monoclinic VCdBr4 (C2/m, No. 12), spins 120° spiral by LDA => maximum site-projected spin moment 2.750 μ_B, energy with respect to the calculation started from parallel spins -14.22 meV per V atom
monoclinic Cs4PtO4 (C2/m, No. 12), -3% biaxial strain in the (001) plane by OFR2 => density of states within about 0.2 eV of the Fermi energy 1.232 states/eV per atom
tetragonal Mn5Fe2Ni3 (P4/mmm, No. 123) by PET-OMat-S (machine-learned potential) (remark: without LO-TO splitting) => highest optical phonon frequency at Γ 265 cm⁻¹
TiMnCo4Pb2 (P4/nmm) by AM05 => magnetization M 0.88 μB/atom
tetragonal Li2MgSnTe4 (I-4, No. 82) by PBEsol => formation energy per atom -0.62 eV per atom
C12H12Cl4N2Ni (P-1) by r2SCAN+D3(BJ) => calculated direct gap Eg,dir 0.770 eV
Ni3AgCu2Au2 (R3m) by MACE-MPA-0 (machine-learned potential) => lowest zone-centre optic mode frequency (negative when imaginary) 55.75 cm⁻¹
cubic perovskite RbCdF3 by HSE06 => calculated bandgap 5.21 eV
tetragonal ScPdLiAl (I-4m2, No. 119) by r2SCAN => bulk modulus B0 97 GPa
CO2-III (Cmce), at 4 GPa by BEEF-vdW => lowest zone-centre optic mode frequency (negative when imaginary) 83.69 cm⁻¹
cubic Ca2YSbO6 (Fm-3m, No. 225) by r2SCAN => mean atomic volume 14.0 A^3/atom
Mg3Zn2Te5 (Cm) by PBEsol => formation energy per atom -0.64 eV per atom
hexagonal Ga4SiC4 (P63mc, No. 186), +0.75% biaxial strain in the (0001) plane by r2SCAN (remark: doubtful: two programs disagree under PBEsol) => E_strain 1.900 meV atom⁻¹
Ga2Al4AsBi5 (P3m1), +2% biaxial strain in the (11-20) plane by MS1 => mean atomic volume 31.5 A^3/atom
orthorhombic FePd2 (Pnma, No. 62) by MACE-MPA-0 (machine-learned potential) => mean atomic volume 14.6 A^3/atom
rhombohedral USrO4 by revTPSS => mean atomic volume 13.8 A^3/atom
orthorhombic ZrTiMo2Si2 (Pmn21, No. 31), on the lattice of HfZrMo2Si2 by PBEsol => calculated bandgap 0.00 eV
triclinic C16H30Si2 (P-1, No. 2) by rVV10 => lowest zone-centre optic mode frequency (negative when imaginary) 46.14 cm⁻¹
tetragonal AgFeS2 (I-4, No. 82) by evGW@r2SCAN => calculated bandgap 2.46 eV [measured: AgFeS2 (I-42d): band gap 0.88 eV (nanostructure, optical measurements on nanowire ensembles)]
tetragonal Rh8Au (I4/mmm, No. 139), on the lattice of Rh8Ni by PBEsol => avg. NN distance rNN 2.597 angstrom, average distance from the Au site to its 12 nearest neighbors 2.688 angstrom
CoNi7 (Fm-3m) by MEAM (force field) => Hill-averaged shear modulus GH 94.16 GPa, isotropic Young's modulus in the Voigt–Reuss–Hill (VRH) scheme 243.3 GPa, stiffness matrix element C11 272.8 GPa, stiffness matrix element C12 156.1 GPa, stiffness matrix element C44 129.8 GPa, νH 0.292
monoclinic C4HN5 (P21/c, No. 14), +1.6% biaxial strain in the (010) plane by rVV10 => electron effective mass m* 2.65 m_e
trigonal CoCu3Al6 (P3m1, No. 156) by PBEsol => density of states within about 0.2 eV of the Fermi energy 0.192 states/eV per atom
trigonal RaZn2P2 (P-3m1, No. 164) by PET-MAD-S 1.6 (machine-learned potential) => stiffness matrix element C44 31.74 GPa, νH 0.244, longitudinal sound velocity vl (polycrystalline) 4.142 km/s, speed of sound (shear waves, polycrystal) 2.409 km/s, θD^el 279.3 K
orthorhombic C8H4Cr2O8P2 (Cmce, No. 64) by LDA+U => calculated bandgap 2.21 eV
hexagonal LiO (P63/mmc), +1.5% uniaxial strain along [1-100] by PBEsol => median optical excitation energy 9.251 eV, E_strain 0.636 meV atom⁻¹, uniaxial normal stress (compression negative) 2.216 GPa
rhombohedral As10Te3 (R-3m, No. 166), at 6 GPa by HSE06+D3(BJ) => calculated bandgap 0.00 eV
tetragonal La5Ag4Cd (P4/mmm, No. 123), +2% biaxial strain in the (001) plane, other dimensions held by vdW-DF-cx => density of states within about 0.2 eV of the Fermi energy 1.167 states/eV per atom
tetragonal HfRuRhIn (P42/mmc, No. 131) by PBEsol => energy relative to the F-43m ordering -3.031 meV atom⁻¹
monoclinic In5N3As2 (C2, No. 5) by PBEsol => mean atomic volume 19.6 A^3/atom
monoclinic Y6CAs2S3 (C2/m, No. 12), on the lattice of Y6CP2S3 by PBEsol => density of states within about 0.4 eV of the Fermi energy 0.247 states/eV per atom
orthorhombic Ti4MoGeSi2 (Cmcm, No. 63) by PBEsol => mean atomic volume 14.6 A^3/atom